KLiAl2S4 in I-4; r²SCAN; net spin moment: 0.00 μB/atom
In₃AuSb₂Te₂ in P4̄m2, tetragonal; r2SCAN+rVV10; average volume per atom: 33.8 A^3/atom
Hf₂LaCsS₆ in P3̄1m, trigonal; r²SCAN; compression modulus: 23 GPa
Y₂RbSbO₅ in Fmmm, orthorhombic; r²SCAN; heat of formation: -2.66 eV/atom
NbTa₂MnS₈ in Pmm2, orthorhombic; r2SCAN+rVV10; heat of formation: -1.06 eV/atom
Ruddlesden-Popper TiSr₂O₄; r2SCANh; computed minimum direct energy gap: 3.46 eV; computed band gap including spin-orbit coupling: 3.29 eV; ρ: 5.05 g cm⁻³; decomposition energy (negative if stable): -11 meV/atom [observed: band gap 3.25 eV (powder, photoelectrochemical photocurrent spectrum), density 4.7 g/cm³]
inverse spinel TiMg₂O₄ in Imma, orthorhombic; DD-r2SCANH; computed band gap E_g: 5.50 eV
Ag₅KF₄ in C2/m, monoclinic; the learned potential PET-MAD, at its own relaxed structure and not DFT's; volume after relaxation with a machine learning potential: 16.73 A^3/atom; formation energy ΔE_f with structures relaxed and evaluated by a machine-learned interatomic potential: -1.296 eV/atom; machine-learned force field energy above the hull of competing phases at MLFF-optimised geometries: 40 meV/atom